formula, symmetry, case, experimental value, method, theoretical electronic band gap [eV]
ordered Sc0.5Al0.5N, P-4m2, -1.6% biaxial strain in the (001) plane, -, r2SCAN+rVV10, 2.5
PbGaSnH, P3m1, -, -, DFT-PBEsol, 0.0
B2NP, Amm2, -4.5% uniaxial strain along [100], -, r2SCAN+rVV10, 0.0
GaSb, -, at 8 GPa, "GaSb (zinc blende, F-43m) at ambient pressure: band gap 0.73 eV (300 K, direct)", DFT-PBEsol, 0.6
hexagonal WC, P-6m2, -, "band gap 0 eV (a metal, no gap)", revPBE, 0.0
L12 LaPd3, Pm-3m, "-3.6% biaxial strain in the (001) plane, other dimensions held", "unstrained LaPd3 (Pm-3m): band gap 0 eV (a metal, no gap)", DFT-PBEsol, 0.0
LuAuGe, P63mc, +3% biaxial strain in the (0001) plane, -, DFT-r2SCAN, 0.0
HfMo2, Fd-3m, -, "HfMo2 (Laves): band gap 0 eV (a metal, no gap)", RPBE, 0.0
rock-salt CaS, Fm-3m, +2.4% biaxial strain in the (001) plane, unstrained CaS (Fm-3m): band gap 4.4 eV, DFT-PBE, 2.3
rocksalt LiCl, -, -, band gap 9.4 eV (NaCl structure), HSE06@PBE, 7.9
Ga2AlAs3, I-4m2, on the lattice of In2AlAs3, -, rSCAN, 0.3
ScGaAl2N4, I-4, -, -, DFT (LDA), 3.1
rocksalt BaSe, Fm-3m, +0.5% biaxial strain in the (001) plane, "unstrained BaSe (NaCl type, Fm-3m): band gap 3.42 eV (single crystal, 2 K, indirect, X conduction band to Gamma valence band)", DFT-PBEsol, 1.8
Y4P3S, Pm-3m, -, -, DFT (LDA), 0.0
sphalerite (ZnS), -, at 10 GPa, "ZnS (sphalerite, F-43m) at ambient pressure: band gap 3.6 eV (at Γ)", GW (G₀W₀@PBEsol), 3.8
Nowotny–Juza LiZnAs, -, -, "band gap 1.51 eV (300 K, optical absorption edge)", GW (G₀W₀@PBEsol), 1.4
rocksalt NaH, -, -, -, DFT (LDA), 3.4
rhombohedral LaAlO3, -, at 3 GPa, "LaAlO3 (R-3c) at ambient pressure: band gap 5.6 eV (single crystal, optical measurement)", DFT-PBEsol, 3.9
ordered ZnS0.5Te0.5, P-4m2, -, ZnS0.5Te0.5 (alloy): band gap 2.36 eV, DFT (LDA), 0.9
alpha-LiFeO2-type LiInO2, -, "+2% biaxial strain in the (001) plane, other dimensions held", "LiInO2 (I41/amd): optical gap 4.0 eV (from a Tauc plot, at an unstated temperature, by diffuse reflectance, on a powder)", DFT-PBEsol, 1.9
antifluorite Mg2Si, -, +1.5% uniaxial strain along [001], unstrained Mg2Si (Fm-3m): band gap 0.77 eV (extrapolated to 0 K), DFT-PBE, 0.2
ordered AlAs0.5P0.5, R-3m, -, -, DFT (LDA), 0.0
TiHfSiGe, Cmm2, -, -, DFT-r2SCAN, 0.0
cristobalite-type BPO4, I-4, -, -, PBE0, 10.1